Calculated properties

* Ge-alloyed polar Pca2₁ ZrO2 with Ge on 6.25% of cation sites, (001) film at -3% biaxial strain, one quasi-random Zr30Ge2O64 cell: PBEsol (remark: not checked against measurements) unit-cell parameter a 5.121 angstrom, unit-cell parameter b 4.882 angstrom, c-axis lattice parameter 5.162 angstrom
* ZrNiBi in F-43m: r2SCAN a-axis lattice constant 6.241 angstrom
* polar orthorhombic (Pca21) ZrO2 with Sr on 3.12% of the cation sites and Ta on 6.25% of the cation sites, stress-free, one quasi-random Zr29Ta2SrO64 cell: LDA (remark: not checked against measurements) unit-cell parameter a 5.219 angstrom, unit-cell parameter b 5.021 angstrom, c-axis lattice parameter 5.039 angstrom
* rock-salt Al0.67Sc0.33N with 18.8% Si substitution and 6.25% compensating cation vacancies (both per cation site), stress-free, one quasi-random Al20Sc16Si9N48 cell: r²SCAN+rVV10 (remark: not checked against measurements) unit-cell parameter a 4.213 angstrom
* AsGa in F-43m, under a constant hydrostatic pressure of 8 GPa: r2SCAN a-axis lattice constant 5.502 angstrom; vs observed: AsGa (cubic zinc blende, F-43m) at ambient pressure: a = 5.653 Å (XRD peak at bulk reference position)
* polar orthorhombic (Pca21) Hf0.5Zr0.5O2 with Ca on 6.25% of the cation sites and compensating vacancies on 3.12% of the O sites, (111) film at +2% biaxial strain, one quasi-random Hf15Zr15Ca2O62 cell: LDA (remark: not checked against measurements) unit-cell parameter a 5.225 angstrom, unit-cell parameter b 5.046 angstrom, c-axis lattice parameter 5.085 angstrom
* Pb-doped anatase TiO2 with 1 Pb on the Ti sublattice and 2 H at interstitial sites per 8 f.u., lowest arrangement found, stress-free, space group P2, the ideal anatase cell's axes a ≤ b: LDA (remark: not checked against measurements) cell parameter a 3.705 angstrom, b lattice parameter 3.705 angstrom, c-axis lattice constant 10.639 angstrom, V/f.u. 36.49 Å³, maximum absolute deviation of the lattice angles α, β, γ from 90° 1.3 degrees
* GaN in the flat-layer P6_3/mmc-type hexagonal structure (planarity imposed), with Ca on 4.17% and Si on 4.17% of cation sites, stress-free, one quasi-random Ga44Ca2Si2N48 cell: LDA (remark: not checked against measurements) unit-cell parameter a 3.301 angstrom, c-axis lattice parameter 4.623 angstrom
* HfO2:Mg (Pca2₁, 6.25% cation-site substitution, 3.12% of O sites vacant for charge balance), stress-free, one quasi-random Hf30Mg2O62 cell: PBEsol (remark: not checked against measurements) unit-cell parameter a 5.203 angstrom, unit-cell parameter b 5.023 angstrom, c-axis lattice parameter 5.058 angstrom
* ZB GaN containing 50% yttrium (cation basis), stress-free, one quasi-random Ga24Y24N48 cell: PBEsol (remark: not checked against measurements) unit-cell parameter a 4.858 angstrom
* the 180° domain wall on (010) in polar orthorhombic (Pca21) Hf0.750Ce0.250O2, with the tetragonal pattern reversed and the polar layers in register, which is locally Pbca, one random arrangement of 168 sites: r²SCAN+rVV10 monodomain lattice parameter a 5.308 angstrom, lattice constant b (of a single domain) 5.129 Å, cell length c (monodomain) 5.170 angstrom
* AlN:Gd (33.3 cat%), layered hexagonal structure with the layers fixed flat, clamped to the wurtzite phase's (0001) plane at -1% biaxial strain, one quasi-random Al32Gd16N48 cell: r²SCAN+rVV10 (remark: not checked against measurements) unit-cell parameter a 3.316 angstrom, c-axis lattice parameter 5.237 angstrom
* ZB ZnO containing 4.17% magnesium (cation basis), stress-free, one quasi-random Zn46Mg2O48 cell: LDA (remark: not checked against measurements) unit-cell parameter a 4.492 angstrom
* zinc blende Al0.75Sc0.25N with Ge on 12.5% of the cation sites and compensating vacancies on 4.17% of the cation sites, stress-free, one quasi-random Al28Sc12Ge6N48 cell: LDA (remark: not checked against measurements) unit-cell parameter a 4.475 angstrom
* wurtzite AlN with Ca on 8.33% of the cation sites and Zr on 8.33% of the cation sites, (0001) film at +2% biaxial strain, one quasi-random Al40Ca4Zr4N48 cell: r2SCAN (remark: not checked against measurements) unit-cell parameter a 3.275 angstrom, c-axis lattice parameter 4.973 angstrom
* AuCu3-type In3Sc in Pm-3m: r2SCAN a-axis lattice constant 4.492 angstrom; vs observed: a = 4.477 Å (Cu3Au type)
* aluminum-doped TiO2 anatase (2 Al in place of titanium and 1 vacant oxygen site in 12 formula units), one quasi-random cell, stress-free, space group P1, the ideal anatase cell's axes a ≤ b: PBEsol (remark: not checked against measurements) cell parameter a 3.708 angstrom, b lattice parameter 3.829 angstrom, c-axis lattice constant 9.609 angstrom, V/f.u. 34.11 Å³, maximum absolute deviation of the lattice angles α, β, γ from 90° 0.6 degrees
* MoSi2-type Ti2Pd in I4/mmm: RPBE a-axis lattice constant 3.142 angstrom, c-axis lattice parameter 10.106 angstrom; vs observed: a = 3.09, c = 10.084 Å (C11b)
* HfO2 (polar orthorhombic, No. 29) doped with V on 12.5% of cation sites and N on 6.25% of anion sites, stress-free, one quasi-random Hf28V4O60N4 cell: r²SCAN+rVV10 (remark: not checked against measurements) unit-cell parameter a 5.290 angstrom, unit-cell parameter b 4.989 angstrom, c-axis lattice parameter 5.038 angstrom
* HgTl in Pm-3m: r2SCAN a-axis lattice constant 3.833 angstrom; vs observed: a = 3.715 Å (diffraction)
* BaPd2As2 in I4/mmm: r2SCAN a-axis lattice constant 4.528 angstrom, c-axis lattice parameter 20.694 angstrom; vs observed: a = 4.487, c = 20.635 Å (second tetragonal structure, I4/mmm, single crystal)
* GaN:Y (16.7 cat%), layered hexagonal structure with the layers fixed flat, clamped to the wurtzite phase's (0001) plane at +1% biaxial strain, one quasi-random Ga40Y8N48 cell: PBEsol (remark: not checked against measurements) unit-cell parameter a 3.320 angstrom, c-axis lattice parameter 5.000 angstrom
* Hf0.5Zr0.5O2:Ba (Pca2₁, 3.12% cation-site substitution, 1.56% of O sites vacant for charge balance), (001) film at +1% biaxial strain, one quasi-random Zr16Hf15BaO63 cell: r2SCAN (remark: not checked against measurements) unit-cell parameter a 5.341 angstrom, unit-cell parameter b 5.105 angstrom, c-axis lattice parameter 5.078 angstrom
* wurtzite GaN with Sr on 25% of the cation sites and Sn on 25% of the cation sites, stress-free, one quasi-random Ga24Sr12Sn12N48 cell: r2SCAN (remark: not checked against measurements) unit-cell parameter a 3.476 angstrom, c-axis lattice parameter 5.522 angstrom